Computed values

- monoclinic CrAs2 (space group C2/m): r2SCAN+SOC volume 15 Å³/atom
- ScNaTe2 (space group P-3m1): vdW-DF2 formation energy -1.3 eV/atom
- Hf3GeC (space group Cmcm), on the lattice of Hf3SiC: DFT (r2SCAN) density of states within about 0.2 eV of the Fermi level 0.447 states/eV per atom
- Nb2WMo2 (space group I4/mmm): PET-OMat-S (machine-learned potential) volume 17 Å³/atom
- monoclinic AlAg2BTe2Se2 (space group C2): DFT (r2SCAN) volume 25 Å³/atom
- orthorhombic FeCoScGe2 (space group F222): DFT (r2SCAN) (remark: doubtful: a missing or small moment may come from starting with too little spin, or none) volume 15 Å³/atom
- orthorhombic In2O3 (space group Pbcn), -1.5% axial strain in the [010] direction: DFT (r2SCAN) lattice constant a 8.026 Å, lattice constant b 5.433 Å, lattice constant c 5.630 Å, density 7.511 g/cm³, mean distance to the nearest neighbour 2.135 Å, shortest distance from O to its first shell of neighbours 2.133 Å; vs lab value: In2O3 (Pbcn): a = 7.929, b = 5.482, c = 5.59 Å (powder, on the paper's own axes); unstrained In2O3 (bcc, Ia-3): density 7.18 g/cm³
- tetragonal NiPdGe (space group P4/nmm): DFT (r2SCAN) (remark: without LO-TO splitting) highest zone-center phonon frequency 291 cm-1
- orthorhombic PdAu3 (space group Pmm2): hybrid DFT (HSE06) computed band gap 0.0 eV
- orthorhombic TiZrSi2O8 (space group Immm): GW (G0W0 from PBE) computed smallest direct gap 3.070 eV
- rhombohedral NbSc2LiO6 (space group R3): hybrid DFT (HSE06) computed band gap 5.5 eV
- trigonal HfY2N3 (space group P-3m1): DFT (r2SCAN) lowest optical phonon at the zone centre (negative if imaginary) 106.1 cm⁻¹
- triclinic PbIn2CaI5Br (space group P1): hybrid DFT (HSE06) longitudinal speed of sound in a polycrystal 2.194 km/s, transverse speed of sound in a polycrystal 1.051 km/s, elastic Debye temperature 99.42 K
- cubic InN, (001) in-plane biaxial strain of +1.2%: PET-OMAD-S+D3(BJ) (machine-learned potential) volume 15 Å³/atom; vs lab value: unstrained InN (P63mc): volume 15.39 Å³/atom (diffraction)
- orthorhombic AlZnCuTi (space group Pmmm): BLYP density of states within about 0.2 eV of the Fermi level 0.772 states/eV per atom, mean Fermi velocity 3.372 10⁵ m/s
- cubic VKCl6 (space group F-43m): DFT (PBEsol) (remark: without LO-TO splitting) highest zone-center phonon frequency 344 cm-1